Simulation summary

beta-quartz SiO2
functional: WC
remark: doubtful
hole mass (harmonic mean over directions): 2.586 m_e

NbMo2ReS8 [P-6m2], +0.8% biaxial strain in the (0001) plane
functional: PBE+D3(BJ)
volume: 18 Å³/atom

Ge9Si [No. 119], [001]–[110] shear strain: +1.12%
functional: PET-OMAD-S (machine-learned potential)
energy relative to the unstrained cell: 0.460 meV/atom
shear stress: 0.577 GPa

PtNiSi2 [No. 31]
functional: PBEsol
longest distance from Ni to its first shell of neighbours: 2.793 Å

SnGeSe4, 2D form, using the SnGeS4 cell parameters
functional: PBEsol
density of states within about 0.2 eV of the Fermi level: 0.245 states/eV per atom

CuAlTe2 [No. 160]
functional: PBEsol
lattice constant a: 4.255 Å
lattice constant c: 20.63 Å
density: 5.325 g/cm³
mean distance to the nearest neighbour: 2.549 Å
experimental value: CuAlTe2 (chalcopyrite, I-42d): density 5.5 g/cm³

RbVCl3 [P63/mmc]
functional: PBEsol
remark: doubtful: the run may have ended in a false, metastable or unconverged electronic or spin state
volume: 24 Å³/atom
experimental value: volume 25.77 Å³/atom (diffraction)

GeSe2 [P42/nmc], on the lattice of GeS2
functional: HSE06
calculated band gap: 1.2 eV
experimental value: unstrained GeSe2 (amorphous): optical gap 2.25 eV

Ni6In2BiSb [No. 25], (100) plane strained biaxially by -0.5%
functional: r2SCAN
volume: 16 Å³/atom

AlB5P6 [Amm2]
functional: LDA
density of states within about 0.4 eV of the Fermi level: 0.065 states/eV per atom

columbite-type SnO2
functional: optB88-vdW
volume: 13 Å³/atom
experimental value: SnO2 (P42/mnm): volume 11.91 Å³/atom (diffraction)

W2STe3 [No. 164]
functional: LDA
remark: doubtful: it includes the strain energy of another functional's geometry
formation energy: -0.2 eV/atom

NaNbO3 [No. 221]
functional: GW (G0W0 from PBE)
calculated smallest direct gap: 3.346 eV
experimental value: NaNbO3 (Pbcm): smallest direct gap 4.45 eV (295 K, spectroscopic ellipsometry)

Fe2PtNi9 [No. 65]
functional: EAM (force field)
bulk modulus: 179 GPa

TiNbO4 [No. 166]
functional: PBEsol
density of states within about 0.2 eV of the Fermi level: 0.623 states/eV per atom
spin polarisation near the Fermi level: 92.10 %
largest spin moment on one atom: 0.360 μB

SrSc2TiO6 [No. 155]
functional: PBEsol
volume: 12 Å³/atom